With MACE-MPA-0 (machine-learned potential), we obtain for MnCoNi6 (space group R-3m) an elastic stiffness coefficient c11 of 326.8 GPa, an elastic stiffness coefficient c12 of 146.2 GPa, an elastic stiffness coefficient c13 of 89.35 GPa, an elastic stiffness coefficient c33 of 369.8 GPa and an elastic stiffness coefficient c44 of 39.41 GPa.

Calculations on Li2TaNbS6 (space group R3) with PET-OMat-S (machine-learned potential) (remark: doubtful: the cell is unstable against strain in DFT) yield an elastic stiffness coefficient c11 of 72.76 GPa, an elastic stiffness coefficient c12 of 33.49 GPa, an elastic stiffness coefficient c13 of 28.43 GPa, an elastic stiffness coefficient c33 of 83.51 GPa and an elastic stiffness coefficient c44 of -0.79 GPa.

Calculations on GaSn (space group P6_3mc) with PBEsol (remark: doubtful: the cell is unstable against strain in DFT) yield an elastic stiffness coefficient c11 of 27.21 GPa, an elastic stiffness coefficient c12 of 50.00 GPa, an elastic stiffness coefficient c13 of 34.99 GPa, an elastic stiffness coefficient c33 of 106.9 GPa and an elastic stiffness coefficient c44 of 19.14 GPa.

With PET-OMat-S (machine-learned potential), we obtain for In2CuNi3 (space group P-6m2) an elastic stiffness coefficient c11 of 143.5 GPa, an elastic stiffness coefficient c12 of 201.9 GPa, an elastic stiffness coefficient c13 of 53.05 GPa, an elastic stiffness coefficient c33 of 252.4 GPa and an elastic stiffness coefficient c44 of 14.91 GPa.

Calculations on Al4Pb (space group R-3m) with PET-OMat-S (machine-learned potential) yield an elastic stiffness coefficient c11 of 57.95 GPa, an elastic stiffness coefficient c12 of 60.78 GPa, an elastic stiffness coefficient c13 of 43.60 GPa, an elastic stiffness coefficient c33 of 71.06 GPa and an elastic stiffness coefficient c44 of 1.34 GPa.

Calculations on Pd4GeGa (space group P-6m2) with MACE-MPA-0 (machine-learned potential) yield an elastic stiffness coefficient c11 of 179.5 GPa, an elastic stiffness coefficient c12 of 196.8 GPa, an elastic stiffness coefficient c13 of 101.2 GPa, an elastic stiffness coefficient c33 of 197.4 GPa and an elastic stiffness coefficient c44 of 23.33 GPa.

Calculations on BeY2As2Te (space group P-6m2) with PBEsol (remark: doubtful: the cell is unstable against strain in DFT) yield an elastic stiffness coefficient c11 of 70.18 GPa, an elastic stiffness coefficient c12 of 36.06 GPa, an elastic stiffness coefficient c13 of 41.83 GPa, an elastic stiffness coefficient c33 of 110.9 GPa and an elastic stiffness coefficient c44 of -12.03 GPa.

With PET-OMAD-S (machine-learned potential), we obtain for cubic Ag2O an elastic stiffness coefficient c11 of 79.59 GPa, an elastic stiffness coefficient c12 of 86.69 GPa and an elastic stiffness coefficient c44 of -2.71 GPa.

Calculations on Cu2O (space group Pn-3m) with LDA+U yield an elastic stiffness coefficient c11 of 130.6 GPa, an elastic stiffness coefficient c12 of 124.7 GPa and an elastic stiffness coefficient c44 of -1.72 GPa. As measured, it has a C11 of 121 GPa, a C12 of 105 GPa (cuprite, simple cubic, quoted earlier experiment) and a C44 of 10.9 GPa (cubic).

Calculations on Pb2ZnSe3 (space group P-3m1) (on the lattice of Pb2CdSe3) with PBE yield an elastic stiffness coefficient c11 of 28.66 GPa, an elastic stiffness coefficient c12 of 61.06 GPa, an elastic stiffness coefficient c13 of 27.92 GPa, an elastic stiffness coefficient c33 of 68.27 GPa and an elastic stiffness coefficient c44 of 3.31 GPa.

With PBEsol, we obtain for Y2GaInN4 (space group R3m) (remark: doubtful: the cell is unstable against strain in DFT) an elastic stiffness coefficient c11 of 218.1 GPa, an elastic stiffness coefficient c12 of 219.3 GPa, an elastic stiffness coefficient c13 of 95.14 GPa, an elastic stiffness coefficient c33 of 334.9 GPa and an elastic stiffness coefficient c44 of 73.72 GPa.

Calculations on Sn2Ag3Cu3 (space group P4mm) with PET-OMAD-S (machine-learned potential) yield an elastic stiffness coefficient c11 of 103.9 GPa, an elastic stiffness coefficient c12 of 104.0 GPa, an elastic stiffness coefficient c13 of 91.19 GPa, an elastic stiffness coefficient c33 of 117.0 GPa and an elastic stiffness coefficient c44 of 33.84 GPa.

Calculations on La3PbAs3S (space group P-6m2) with PBEsol (remark: doubtful: the cell is unstable against strain in DFT) yield an elastic stiffness coefficient c11 of 37.60 GPa, an elastic stiffness coefficient c12 of 94.94 GPa, an elastic stiffness coefficient c13 of 22.98 GPa, an elastic stiffness coefficient c33 of 100.7 GPa and an elastic stiffness coefficient c44 of 7.68 GPa.

Calculations on Mg2Sb (space group Fm-3m) with PET-OMAD-S (machine-learned potential) yield an elastic stiffness coefficient c11 of 27.85 GPa, an elastic stiffness coefficient c12 of 44.37 GPa and an elastic stiffness coefficient c44 of -21.04 GPa.

With MACE-MPA-0 (machine-learned potential), we obtain for Ti2Ni (space group Fm-3m) an elastic stiffness coefficient c11 of 140.1 GPa, an elastic stiffness coefficient c12 of 90.42 GPa and an elastic stiffness coefficient c44 of -0.16 GPa.

With SevenNet-l3i5 (machine-learned potential), we obtain for BiFeAsS (space group P4/nmm) an elastic stiffness coefficient c11 of 166.6 GPa, an elastic stiffness coefficient c12 of 107.3 GPa, an elastic stiffness coefficient c13 of 130.7 GPa, an elastic stiffness coefficient c33 of 227.5 GPa and an elastic stiffness coefficient c44 of 22.81 GPa.

Calculations on Zn3Pb3TeS2Se3 (space group P31m) with PBE (remark: doubtful: the cell is unstable against strain in DFT) yield an elastic stiffness coefficient c11 of 55.66 GPa, an elastic stiffness coefficient c12 of 22.71 GPa, an elastic stiffness coefficient c13 of 18.75 GPa, an elastic stiffness coefficient c33 of 44.72 GPa and an elastic stiffness coefficient c44 of -8.38 GPa.

Calculations on AlCo2Ta (space group P4/mmm) with EAM (force field) (remark: doubtful: it relaxed to a cell whose proportions differ from the given one's by over 8%) yield an elastic stiffness coefficient c11 of 200.4 GPa, an elastic stiffness coefficient c12 of 23.79 GPa, an elastic stiffness coefficient c13 of 115.5 GPa, an elastic stiffness coefficient c33 of 231.3 GPa and an elastic stiffness coefficient c44 of 57.50 GPa.

Calculations on NiGeS2 (space group P-3m1) with MACE-MPA-0 (machine-learned potential) yield an elastic stiffness coefficient c11 of 106.2 GPa, an elastic stiffness coefficient c12 of 60.47 GPa, an elastic stiffness coefficient c13 of 73.85 GPa, an elastic stiffness coefficient c33 of 159.5 GPa and an elastic stiffness coefficient c44 of 20.54 GPa.

With PET-OMAD-S (machine-learned potential), we obtain for Zr3Ge3N8 (space group R3) an elastic stiffness coefficient c11 of 224.0 GPa, an elastic stiffness coefficient c12 of 68.57 GPa, an elastic stiffness coefficient c13 of 51.88 GPa, an elastic stiffness coefficient c33 of 11.54 GPa and an elastic stiffness coefficient c44 of 47.66 GPa.

With PET-OMat-S (machine-learned potential), we obtain for Hg2Pd2Y3Li (space group R-3m) an elastic stiffness coefficient c11 of 57.07 GPa, an elastic stiffness coefficient c12 of 57.21 GPa, an elastic stiffness coefficient c13 of 34.89 GPa, an elastic stiffness coefficient c33 of 34.03 GPa and an elastic stiffness coefficient c44 of 15.33 GPa.

With PET-OMAD-S (machine-learned potential), we obtain for CuNa2Cl3 (space group P-3m1) an elastic stiffness coefficient c11 of 25.17 GPa, an elastic stiffness coefficient c12 of 62.38 GPa, an elastic stiffness coefficient c13 of 25.17 GPa, an elastic stiffness coefficient c33 of 58.52 GPa and an elastic stiffness coefficient c44 of 4.48 GPa.

With SevenNet-l3i5 (machine-learned potential), we obtain for CdRuFe2 (space group Fm-3m) an elastic stiffness coefficient c11 of 147.3 GPa, an elastic stiffness coefficient c12 of 150.2 GPa and an elastic stiffness coefficient c44 of -22.91 GPa.

Calculations on fcc Ta with SevenNet-0 (machine-learned potential) (remark: doubtful: the cell is unstable against strain in DFT) yield an elastic stiffness coefficient c11 of 190.2 GPa, an elastic stiffness coefficient c12 of 190.8 GPa and an elastic stiffness coefficient c44 of 3.73 GPa.

Calculations on Al5Ga2BN8 (space group P3m1) with MACE-MPA-0 (machine-learned potential) yield an elastic stiffness coefficient c11 of -170.9 GPa, an elastic stiffness coefficient c12 of 634.2 GPa, an elastic stiffness coefficient c13 of 90.71 GPa, an elastic stiffness coefficient c33 of 377.5 GPa and an elastic stiffness coefficient c44 of 31.41 GPa.

Calculations on fcc Nb with AM05 (remark: doubtful: the cell is unstable against strain in DFT) yield an elastic stiffness coefficient c11 of -26.35 GPa, an elastic stiffness coefficient c12 of 276.9 GPa and an elastic stiffness coefficient c44 of -63.31 GPa.

Calculations on CaZn5O6 (space group P3m1) with r²SCAN (remark: doubtful: the cell is unstable against strain in DFT) yield an elastic stiffness coefficient c11 of 183.9 GPa, an elastic stiffness coefficient c12 of 109.0 GPa, an elastic stiffness coefficient c13 of 98.58 GPa, an elastic stiffness coefficient c33 of 200.6 GPa and an elastic stiffness coefficient c44 of -10.16 GPa.

Calculations on K4SbNbO6 (space group P3) with MACE-MPA-0 (machine-learned potential) (remark: doubtful: the cell is unstable against strain in DFT) yield an elastic stiffness coefficient c11 of 45.32 GPa, an elastic stiffness coefficient c12 of 79.78 GPa, an elastic stiffness coefficient c13 of 3.55 GPa, an elastic stiffness coefficient c33 of 106.0 GPa and an elastic stiffness coefficient c44 of 5.83 GPa.

With PET-MAD-S 1.6 (machine-learned potential), we obtain for Sn2InAuLi4 (space group R-3m) an elastic stiffness coefficient c11 of 89.05 GPa, an elastic stiffness coefficient c12 of 27.48 GPa, an elastic stiffness coefficient c13 of 13.40 GPa, an elastic stiffness coefficient c33 of 101.7 GPa and an elastic stiffness coefficient c44 of 9.42 GPa.

Calculations on ReNiPt4Ga2 (space group R-3m) with PET-OMat-S (machine-learned potential) yield an elastic stiffness coefficient c11 of 249.9 GPa, an elastic stiffness coefficient c12 of 184.7 GPa, an elastic stiffness coefficient c13 of 149.7 GPa, an elastic stiffness coefficient c33 of 191.2 GPa and an elastic stiffness coefficient c44 of 7.46 GPa.

Calculations on HfMgO3 (space group P4mm) with LDA (remark: doubtful: the cell is unstable against strain in DFT) yield an elastic stiffness coefficient c11 of 251.3 GPa, an elastic stiffness coefficient c12 of 28.31 GPa, an elastic stiffness coefficient c13 of 112.0 GPa, an elastic stiffness coefficient c33 of 179.9 GPa and an elastic stiffness coefficient c44 of -95.26 GPa.

Calculations on AuRb5Se3 (space group P-62m) (lattice fixed to that of Rb5AgSe3) with PET-MAD-S 1.6 (machine-learned potential) yield an elastic stiffness coefficient c11 of 24.26 GPa, an elastic stiffness coefficient c12 of 20.27 GPa, an elastic stiffness coefficient c13 of 0.12 GPa, an elastic stiffness coefficient c33 of 17.80 GPa and an elastic stiffness coefficient c44 of -1.06 GPa.